Simulation summary

LiYTe2 (space group P3m1, no. 156) by PET-OMat-S (machine-learned potential) (remark: without LO-TO splitting) => highest zone-center phonon 309 cm-1
Mg2LaHgP3 (space group P63/mmc, no. 194), -1.2% strain applied along the [11-20] axis by DFT-PBEsol (remark: doubtful: differences from other cells or methods may come from unequal k-meshes, smearings or other settings; without LO-TO splitting) => highest zone-center phonon 362 cm-1
RbPtO6I (space group P312), +0.8% biaxial strain in the (11-20) plane by DFT-r2SCAN (remark: without LO-TO splitting) => highest zone-center phonon 663 cm-1
GaSbSe4 (space group P-42c, no. 112) by PET-OMat-S+D3(BJ) (machine-learned potential) (remark: without LO-TO splitting) => highest zone-center phonon 278 cm-1
Hf2PbC MAX phase, (0001) plane strained biaxially by +1.5% by DFT-r2SCAN (remark: without LO-TO splitting) => highest zone-center phonon 562 cm-1
ScCoC2 (space group Amm2, no. 38) by DFT-PBEsol (remark: without LO-TO splitting) => highest zone-center phonon 1364 cm-1
Ga2NP (space group R3m, no. 160), (0001) plane strained biaxially by +1.5% by SevenNet-0 (machine-learned potential) (remark: without LO-TO splitting) => highest zone-center phonon 485 cm-1
Pd3Al (space group Pm-3m, no. 221) by MACE-MPA-0 (machine-learned potential) (remark: without LO-TO splitting) => highest zone-center phonon 215 cm-1
antimonselite (Sb2Se3) by HSE06+D3 (remark: without LO-TO splitting) => highest zone-center phonon 241 cm-1 [expt.: highest zone-centre phonon 213 cm⁻¹ (at 300 K, by Raman spectroscopy, on a single crystal)]
Pb2MgSSe2 (space group Imm2), +0.75% uniaxial strain along [100] by DFT-r2SCAN (remark: without LO-TO splitting) => highest zone-center phonon 213 cm-1
Pb3SnSeTe3 (space group P4/mmm, no. 123), (001) plane strained biaxially by +3% by PET-OMat-S (machine-learned potential) (remark: without LO-TO splitting) => highest zone-center phonon 124 cm-1
CaMgAgAuCd (space group C2221, no. 20) by DFT-r2SCAN (remark: without LO-TO splitting) => highest zone-center phonon 234 cm-1
CaZn7O8 (space group P3m1, no. 156) by rigid-ion Morse (force field) (remark: without LO-TO splitting) => highest zone-center phonon 686 cm-1
SrCr2C2 (space group I4/mmm, no. 139), (001) plane strained biaxially by -1% by DFT-PBEsol (remark: without LO-TO splitting) => highest zone-center phonon 620 cm-1
Au2ZrP2 (space group P-3m1) by PET-OMat-S (machine-learned potential) (remark: without LO-TO splitting) => highest zone-center phonon 283 cm-1
Zn6Te5S (space group Cm, no. 8), (001) plane strained biaxially by -1% by PET-MAD-S 1.6+D3(BJ) (machine-learned potential) (remark: without LO-TO splitting) => highest zone-center phonon 294 cm-1